| Compound | Symmetry | System | Functional | Remark | Volume [Å³ per atom] | lab value |
|---|---|---|---|---|---|---|
| triclinic Pb₃MgTeS₂Se | P1 | at 1 GPa | DFT-r2SCAN | - | 27.0 | - |
| cubic Li₃AsO₄ | P4̄3n | -1.5% biaxial strain in the (001) plane | DFT-PBEsol | - | 10.0 | - |
| trigonal Sn₂NiCo₆Si₂ | P3m1 | - | SevenNet-l3i5 (machine-learned potential) | - | 13.0 | - |
| tetragonal Cu₃AgMo₂Nb₂ | P4mm | +1.6% biaxial strain in the (001) plane | DFT-r2SCAN | - | 15.5 | - |
| Zr | Fm-3m | - | DFT-HSE06 | - | 23.3 | Zr (Im-3m): volume 23.72 Å³/atom (diffraction) |
| tetragonal ordered Cd₀.₅Hg₀.₅S₀.₅Se₀.₅ | I4̄m2 | - | DFT-r2SCAN | - | 27.5 | - |
| trigonal Nb₂SrO₆ | P3̄1m | - | DFT-PBEsol | - | 14.2 | Nb2SrO6 (P21/c): volume 13.18 Å³/atom (diffraction) |
| monoclinic Bi₃In₃Te₅Se | Cm | - | PET-OMAD-S (machine-learned potential) | - | 31.9 | - |
| orthorhombic CSe₂ | Pnma | - | r²SCAN+D3(BJ) | - | 29.2 | - |
| NiAs-type ScTe | - | -0.5% biaxial strain in the (10-10) plane | DFT-PBEsol | - | 24.3 | - |
| L12 TiAl3 | Pm-3m | - | SCAN | - | 15.4 | - |
| triclinic C₆Al₂Cl₁₀N₂S₄ | P1̄ | - | HSE06+D3 | - | 23.1 | volume 22.63 Å³/atom (293 K, diffraction) |
| Ti2CuAl2 | I4mm | - | EAM (force field) | doubtful: it relaxed to a cell whose proportions differ from the given one's by over 8% | 16.3 | - |
| trigonal Mo₂Ta₃Nb₄ | P3̄m1 | at 6 GPa | r²SCAN+SOC | - | 16.9 | - |
| cubic Al₄MgSr | F4̄3m | - | HSE12s | - | 21.4 | - |
| monoclinic S | P2₁/c | -1.2% uniaxial strain along [001] | PET-OMAD-S+D3(BJ) (machine-learned potential) | - | 21.9 | unstrained S (Fddd): volume 25.52 Å³/atom (diffraction) |